DFT results

Calculations on ZnSe2 (space group Fm-3m) with PBEsol yield a volume of 20.7 Å³/atom.
With PBEsol, we obtain for Ti$_3$W$_3$Al$_2$C$_4$ (space group P3m1) (uniaxial [0001] strain of +0.8%) a volume of 12.1 Å³/atom.
Calculations on CrRu$_2$ (space group C2/m) ((001) in-plane biaxial strain of +2.4%) with PBEsol yield a volume of 13.1 Å³/atom.
With GFN1-xTB (tight binding), we obtain for PbGe$_9$ (space group I-4m2) ((100) in-plane biaxial strain of +1%) a volume of 26.1 Å³/atom.
With GFN1-xTB (tight binding), we obtain for BeSe$_2$ (space group Pnnm) (under 6 GPa pressure) a volume of 16.1 Å³/atom.
With PBEsol, we obtain for Ir$_7$Ag (space group Fmm2) a volume of 14.4 Å³/atom.
With PBEsol, we obtain for tetragonal YOCl a volume of 16.4 Å³/atom. Measurements on it find a volume of 16.75 Å³/atom (diffraction).
Calculations on SbAl$_7$P$_2$As$_6$ (space group Pm) with HSE06 yield a volume of 23.0 Å³/atom.
Calculations on ScPb$_2$TaO$_6$ (space group P4/mmm) with r²SCAN yield a volume of 13.5 Å³/atom.
With r2SCAN+rVV10, we obtain for C$_3$H$_3$BrN$_2$S$_3$ (space group P2$_1$/m) a volume of 16.0 Å³/atom.
Calculations on Al$_2$Se$_3$ (space group Pna2$_1$) with r²SCAN yield a volume of 22.0 Å³/atom. Measurements on Al2Se3 (Cc) find a volume of 24.63 Å³/atom (diffraction).
With SOGGA, we obtain for ZrVCu$_2$Ge$_4$ (space group P4mm) a volume of 14.7 Å³/atom.
Calculations on C6H8B2Te4 (space group P-1) with r2SCAN+D3(BJ) yield a volume of 16.5 Å³/atom.
With PBEsol, we obtain for Zr$_3$Ga$_4$ (space group Immm) ((001) in-plane biaxial strain of +1%) a volume of 18.6 Å³/atom.
Calculations on HfTaSe3Te (space group P3m1) with vdW-DF yield a volume of 27.4 Å³/atom.
With PBEsol, we obtain for MgHfNi$_4$ (space group F-43m) a volume of 12.8 Å³/atom.
Calculations on Ba$_2$WInO$_6$ (space group Fm-3m) with LDA yield a volume of 13.5 Å³/atom.
With MACE-MPA-0 (machine-learned potential), we obtain for Ca$_2$SnTe$_3$ (space group P-3m1) a volume of 33.1 Å³/atom.
Calculations on MoRuIrO$_6$ (space group P3m1) ((0001) in-plane biaxial strain of -2.4%) with r²SCAN yield a volume of 9.5 Å³/atom.
Calculations on Y$_2$ScAlO$_6$ (space group C2/m) with CAM-B3LYP yield a volume of 11.3 Å³/atom.
Calculations on TaCu$_5$ (space group P-62m) with BEEF-vdW yield a volume of 13.3 Å³/atom.
Calculations on Fe2Co2Cu5Au3 (space group Cm) with r²SCAN yield a volume of 13.2 Å³/atom.
Calculations on Mo$_2$NbVSe$_8$ (space group Pmm2) with HSE06+D3(BJ) yield a volume of 19.2 Å³/atom.
Calculations on MgCd$_3$Te$_4$ (space group I-42m) with r²SCAN yield a volume of 34.9 Å³/atom.